Simulation summary

rutile osmium dioxide by HSE → cell volume per atom 10.7 A^3/atom [lab value: volume = 10.75 Å³/atom (diffraction)]
SrNi7Co6O18 (No. 2) by r²SCAN+U → E_f -1.26 eV per atom